Calculated properties

HfTi$_{3}$Si$_{3}$Ge (space group Pm) by DFT-PBEsol (remark: doubtful: it includes the strain energy of another functional's geometry) -> formation energy -0.79 eV/atom
ZrGe$_{2}$SiO$_{8}$ (space group Cmmm) by DFT-PBEsol -> cell parameter a 6.217 Å, unit-cell parameter b 6.422 Å, length of lattice vector c 5.913 Å, D$_{calc}$ 5.522 g/cm³, average nearest-neighbor distance 1.867 Å, smallest first-neighbour distance of germanium 1.902 Å
B$_{3}$AlIn$_{2}$N$_{6}$ (space group P31m) by DFT-r2SCAN -> lowest zone-centre optic mode frequency (negative when imaginary) -204.0 cm⁻¹, mean high-frequency relative permittivity 5.894, mean long-wavelength refractive index 2.428
Na$_{3}$BaLuSe$_{4}$ (space group P$\bar{4}$3m) by DFT-PBEsol -> volume 32.6 Å³/atom
zinc-blende HfN by DFT (LDA) -> density of states within about 0.2 eV of the Fermi energy 0.332 states/eV per atom, ⟨v$_{F}$⟩ 7.235 10⁵ m/s
Ag$_{2}$AlInTe$_{4}$ (space group I$\bar{4}$) by rSCAN (remark: doubtful: it includes the strain energy of another functional's geometry) -> formation energy -0.40 eV/atom
HgZnS$_{2}$ (space group Cm), -3% uniaxial strain along [010] by DFT-PBEsol -> hole effective mass (harmonic mean over directions) 0.180 mₑ, E$_{strain}$ 4.005 meV/atom, σ$_{uniaxial}$ (tensile > 0) -1.877 GPa
CaPb$_{2}$Sn$_{3}$O$_{9}$ (space group P4mm) by DFT-HSE06 -> calculated bandgap energy 2.76 eV
4H-SiC, at 6 GPa by Tersoff (force field) -> volume 10.1 Å³/atom; vs measured: SiC (27-layer polytype, R3m) at ambient pressure: volume = 10.34 Å³/atom (diffraction)
Hf3ZrO8 (space group P-4m2), -0.8% biaxial strain in the (100) plane by AM05 -> calculated bandgap energy 4.21 eV
Hg$_{2}$WO$_{4}$ (space group I4/mmm), on the lattice of Hg2CrO4 by DFT-PBE -> average nearest-neighbor distance 2.050 Å, average distance from the W site to its 4 nearest neighbors 1.785 Å
MnS$_{2}$ (space group Pa$\bar{3}$), no spin by DFT-r2SCAN -> volume 13.7 Å³/atom